First-principles data

| Crystal | Symmetry | System | Functional | Remark | Result | experiment |
|---|---|---|---|---|---|---|
| InSb | F-43m | on the lattice of GaSb | PBE+D3 | - | calculated smallest direct gap 0.871 eV | unstrained InSb (sphalerite, F-43m): band gap = 0.18 eV (at Γ) |
| rock salt aluminum arsenide | - | - | DFT (PBEsol) | - | density of states within about 0.2 eV of the Fermi level 0.398 states/eV per atom; mean Fermi velocity 7.594 10⁵ m/s; energy relative to the wurtzite structure 196.5 meV/atom | - |
| Zr2N | P4_2/mnm, No. 136 | - | AM05 | - | density of states within about 0.2 eV of the Fermi level 0.514 states/eV per atom | - |
| ordered WSe1.5S0.5 | - | ultrathin sheet, +2% uniaxial strain along the shortest lattice vector | DFT (PBE) | - | lattice constant a 6.701 Å; lattice constant b 11.34 Å; mean distance to the nearest neighbour 2.481 Å; height between the outermost atoms 3.432 Å; shortest distance from W to its first shell of neighbours 2.409 Å; longest distance from W to its first shell of neighbours 2.567 Å | - |
| HfTiO4 | Pc | - | MACE-MPA-0 (machine-learned potential) | - | volume 11.1 Å³/atom | - |
| ScSi2NbO8 | I-4m2 | +2.4% biaxial strain in the (001) plane | RPBE | - | calculated smallest direct gap 2.769 eV | - |
| Sn3Pd12Sb | Pmm2, No. 25 | - | DFT (PBEsol) | - | formation energy -0.49 eV/atom | - |
| LaYO3 (lanthanum yttrium oxide) | P-3m1, No. 164 | biaxially strained by +1.5% in the (0001) plane | DFT (PBEsol) | - | electron effective mass 1.03 m_e | - |
| CdSnS2 | P4/mmm, No. 123 | uniaxial strain ε = +2% along [100] | r2SCAN meta-GGA | - | lowest optical phonon at the zone centre (negative if imaginary) 23.13 cm⁻¹ | - |
| orthorhombic barium iodide | Pnma, No. 62 | +2.25% strain along [100], no Poisson relaxation | PBE0 | - | calculated smallest direct gap 5.172 eV | - |
| Zn2MgO3 | P6_3mc, No. 186 | P = 6 GPa | rigid-ion Morse (force field) | - | volume 11.3 Å³/atom | - |
| MoTa4S8 | P-3m1, No. 164 | - | PBE+D3(BJ) | - | formation energy -1.08 eV/atom | - |
| FeMg2SrH8 | P-3m1, No. 164 | - | HSE03 | - | calculated band gap 3.58 eV | - |
| V2HF | P-4m2, No. 115 | - | DFT (PBE) | doubtful | largest spin moment on one atom 0.661 μB | - |
| MnInO3 | P6_3/mmc, No. 194 | biaxially strained by -0.8% in the (0001) plane | TPSS | not the ground state | magnetic moment 0.76 μB/atom | - |
| Cd4SrBaAs4 | P-3m1, No. 164 | P = 1 GPa | DFT (PBE) | - | volume 26.8 Å³/atom | - |
| stishovite (silicon dioxide) | - | sheared by +2.4% between the [100] and [001] axes | GW (G₀W₀@PBE) | - | calculated band gap 8.51 eV | unstrained SiO2 (P42/mnm): optical gap = 8.75 eV (single crystal, 290 K, optical absorption threshold) |
| Sn3SeTe2 | P-3m1, No. 164 | P = 2 GPa | PET-OMAD-S (machine-learned potential) | without LO-TO splitting | highest zone-center phonon 143 cm-1 | - |
| Hg3S2Te | I4/mmm | - | DFT-LDA | - | density 9.927 g/cm³; mean distance to the nearest neighbour 2.645 Å; lattice constant a 4.003 Å; lattice constant c 16.57 Å; mean distance from the Hg site to its 6 nearest neighbours 2.808 Å | - |
| ordered Hf0.8Zr0.2S2 | - | ultrathin sheet, uniaxial strain ε_yy = +3%, y in-plane and ⊥ shortest lattice vector | LAK | - | ionization potential 6.74 eV | - |
| Ga12Th | Fm-3m, No. 225 | - | DFT (PBEsol) | without LO-TO splitting | highest zone-center phonon 322 cm-1 | - |
| Ir7Cr4Ge6 | Im-3m, No. 229 | - | DFT (PBE) | - | lattice constant a 8.047 Å | - |
| Ge4SSe2Te | Pm, No. 6 | - | HSE06@PBE | - | calculated smallest direct gap 1.059 eV | - |
| ScInAlN3 | Cm | Cm order with 29% unlike pairs | DFT-LDA | - | hole mass (harmonic mean over directions) 0.619 m_e; energy relative to the Cc order -2.965 meV/atom | - |
| GaMgNi4 | P-6m2, No. 187 | P = 10 GPa | revPBE | - | volume 11.9 Å³/atom | - |
| In2TeN | Imma, No. 74 | - | DFT (PBE) | - | density of states within about 0.2 eV of the Fermi level 0.514 states/eV per atom | - |
| hexagonal Gd2O3 | P-3m1 | +2.4% uniaxial strain along [0001] | DFT (PBE) | - | largest spin moment on one atom 6.773 μB; energy relative to the unstrained cell 2.692 meV/atom; uniaxial stress, positive in tension 2.733 GPa | - |
| CuSe (copper monoselenide) | Fm-3m, No. 225 | - | DFT (PBEsol) | - | density of states within about 0.2 eV of the Fermi level 0.492 states/eV per atom; mean Fermi velocity 8.578 10⁵ m/s | - |
| MgCaH4 | P4/mmm, No. 123 | - | DFT (PBEsol) | - | volume 10.7 Å³/atom | - |
| GaIn3N2As2 | Pmm2, No. 25 | - | DFT (PBEsol) | - | density of states within about 0.2 eV of the Fermi level 0.208 states/eV per atom | - |
| ReSSe | - | sheet | DFT (PBE) | doubtful | work function 4.27 eV | - |
| InYN2 | C2/m, No. 12 | chemically ordered, C2/m | HSE06@PBE | - | calculated band gap 1.45 eV | - |